First-principles data

Task: estimate the evGW0@PBEsol result for In2C3N6 in C2/m (+3% uniaxial strain along [100], other dimensions held).
Answer: calculated lowest direct bandgap 3.131 eV

Task: estimate the DFT-PBEsol result for CsK₂I₃ in P-3m1.
Answer: average volume per atom 47.0 Å^3/atom

Task: estimate the r2SCAN+D3(BJ) result for NaAgF₂ in P2₁/m (-1% uniaxial strain parallel to [100]).
Answer: strain energy per atom 0.314 meV atom⁻¹ and uniaxial stress (tension positive) -0.776 GPa

Q: What does MACE-MPA-0 (machine-learned potential) give for Zn₃Ge₃P₃Sb₂As in Cm?
A: The transverse sound velocity vt of the polycrystalline aggregate is 2.233 km s⁻¹ and the θD^el is 257.6 K.

Q: What does DFT-r2SCAN give for SnFe3Ge2 in P6/mmm (-0.5% uniaxial strain along [11-20])?
A: The density of states within about 0.2 eV of the Fermi energy is 0.538 states/eV per atom, the spin polarisation of the electronic states near the Fermi level is -2.88 %, the max. atomic spin moment ms is 2.400 Bohr magnetons, the strain energy per atom is 0.204 meV atom⁻¹ and the uniaxial stress (tension positive) is -1.005 GPa.

Task: estimate the DFT (LDA) result for Ta2NiIrPt2Zn2 in C222 (+1.6% biaxial strain in the (001) plane).
Answer: density of states within about 0.2 eV of the Fermi energy 0.605 states/eV per atom, strain energy per atom 10.69 meV atom⁻¹ and mean biaxial stress (tension positive) 7.395 GPa

Task: estimate the DFT-PBEsol result for Mg₂PtSn in P4/mmm (remark: without LO-TO splitting).
Answer: highest optical phonon frequency at Γ 275 cm⁻¹

Task: estimate the DFT-r2SCAN result for Ta2Nb3N5 in P-6m2.
Answer: formation energy -1.34 eV per atom

Task: estimate the DFT-r2SCAN result for TaPd in P4/nmm (-0.8% uniaxial strain parallel to [100]).
Answer: lattice parameter c 6.075 Å, ρ 14.57 g/cm3, average nearest-neighbour interatomic distance 2.693 Å, minimum distance from Ta to its nearest neighbors 2.693 Å, distance from Ta to its farthest first-shell neighbor 3.305 Å and average transverse strain 0.345 %

Task: estimate the DFT-PBEsol result for SrCaPtAl in R3m.
Answer: density of states within about 0.2 eV of the Fermi energy 0.764 states/eV per atom, Fermi velocity averaged over the Fermi surface 4.313 10⁵ m/s, Hill shear modulus 7.88 GPa, VRH-averaged elastic modulus E 21.64 GPa, single-crystal elastic constant C11 59.23 GPa and single-crystal elastic constant C12 42.76 GPa

Task: estimate the DFT-PBEsol result for IrCu in R-3m.
Answer: compression modulus 273 GPa

Q: What does SevenNet-l3i5 (machine-learned potential) give for Ba2As2O7 in Imma?
A: The average volume per atom is 13.7 Å^3/atom.

Q: What does r2SCAN+rVV10 give for HfZrTiSe6 in P312?
A: The CBM effective mass is 0.54 m_e.

Q: What does PBEsol+D3(BJ) give for Li₄Mg₃ZnAs₄ in P-43m (remark: doubtful: it includes the strain energy of another functional's geometry)?
A: The formation energy is -0.67 eV per atom.

Task: estimate the mTASK result for Cs₂Ga₂As₂O in C2/m ([100]–[010] shear strain: +6.75%).
Answer: calculated Eg 1.79 eV

Task: estimate the DFT-PBEsol result for Rb₄PdPtH₄ in Cmmm.
Answer: minimum optical phonon frequency ω_min at the Γ point (imaginary modes negative) 32.88 cm⁻¹

Task: estimate the HSE12s result for Pd₂RhIn₃ in P-3m1.
Answer: calculated Eg 0.00 eV

Q: What does DFT-PBEsol give for In3P2Sb in Cm (remark: without LO-TO splitting)?
A: The highest optical phonon frequency at Γ is 311 cm⁻¹.
In the lab, In3P2Sb (alloy, F-43m) shows a highest zone-centre phonon of 295 cm⁻¹ (film, room-temperature Raman scattering).

Q: What does DFT-PBEsol give for A15 V₃Ge in Pm-3n (+2.4% uniaxial strain parallel to [110])?
A: The average volume per atom is 13.1 Å^3/atom.
In experiments on unstrained V3Ge (Pm-3n), the volume is 13.69 Å³/atom (diffraction).

Task: estimate the DFT-r2SCAN result for AlGa3P4 in Amm2.
Answer: average volume per atom 21.4 Å^3/atom

Q: What does DFT-PBEsol give for Mg2HgZn5Te8 in P3m1?
A: The direction-averaged hole mass mh (harmonic mean) is 0.233 m_e, the Hill shear modulus is 17.69 GPa, the VRH-averaged elastic modulus E is 46.87 GPa, the single-crystal elastic constant C11 is 69.81 GPa and the single-crystal elastic constant C12 is 33.15 GPa.

Task: estimate the N12 result for SrAgIn in Imm2.
Answer: average volume per atom 27.0 Å^3/atom

Task: estimate the PET-MAD-S 1.6 (machine-learned potential) result for Ba₂SrCa in P4mm.
Answer: single-crystal elastic constant C44 11.43 GPa and ν_VRH 0.319

Q: What does DFT-PBEsol give for Ti₃VC₃N in Amm2 (remark: without LO-TO splitting)?
A: The highest optical phonon frequency at Γ is 738 cm⁻¹.

Task: estimate the PET-OMat-S (machine-learned potential) result for TaFeIrAl in F-43m.
Answer: longitudinal wave speed cL in a polycrystal 4.750 km s⁻¹, transverse sound velocity vt of the polycrystalline aggregate 1.901 km s⁻¹ and θD^el 263.6 K

Q: What does MS2 give for CaF2-type iron disilicide (biaxial ε∥ = +1.2%, (001) plane)?
A: The density of states within about 0.2 eV of the Fermi energy is 0.896 states/eV per atom, the Fermi velocity averaged over the Fermi surface is 4.075 10⁵ m/s, the strain energy per atom is 0.686 meV atom⁻¹ and the mean biaxial stress (tension positive) is 1.425 GPa.

Task: estimate the DFT-PBEsol result for ScIr2Al3 in P6/mmm.
Answer: density of states within about 0.2 eV of the Fermi energy 0.618 states/eV per atom, Hill shear modulus 82.12 GPa, VRH-averaged elastic modulus E 210.3 GPa, single-crystal elastic constant C11 234.4 GPa, single-crystal elastic constant C12 103.2 GPa and single-crystal elastic constant C13 103.0 GPa

Q: What does HSE12s give for anti-CdI2-type dititanium oxide?
A: The average volume per atom is 11.8 Å^3/atom.

Q: What does r2SCAN+D3(BJ) give for BiInS₃ in R-3?
A: The direction-averaged hole mass mh (harmonic mean) is 1.132 m_e.

Task: estimate the DFT-PBEsol result for Lu₂Sc₄Bi₃Te₃ in C2/m.
Answer: density of states within about 0.4 eV of the Fermi energy 0.526 states/eV per atom, maximum phonon frequency at Γ (simulation cell) 202.1 cm⁻¹ and formation energy referenced to the R-3m phases of Sc₂BiTe and Lu₂BiTe 1.529 meV atom⁻¹

Q: What does DFT-PBEsol give for RbAlC₂O₆ in R-3?
A: The Hill shear modulus is 35.04 GPa, the VRH-averaged elastic modulus E is 89.06 GPa, the single-crystal elastic constant C11 is 180.8 GPa, the single-crystal elastic constant C12 is 32.56 GPa and the single-crystal elastic constant C13 is 39.38 GPa.

Task: estimate the DFT-HSE06 result for In3AlPSb3 in P3m1 (remark: doubtful: it includes the strain energy of another functional's geometry).
Answer: formation energy -0.19 eV per atom